Computed values

crystal	case	theory	calculated energy band gap [eV]	measured
CdI2-type HfS2	(0001)-plane biaxial strain: -0.8%	HSE06@PBE	1.69	unstrained HfS2 (1T layered, P-3m1): band gap = 2.0 eV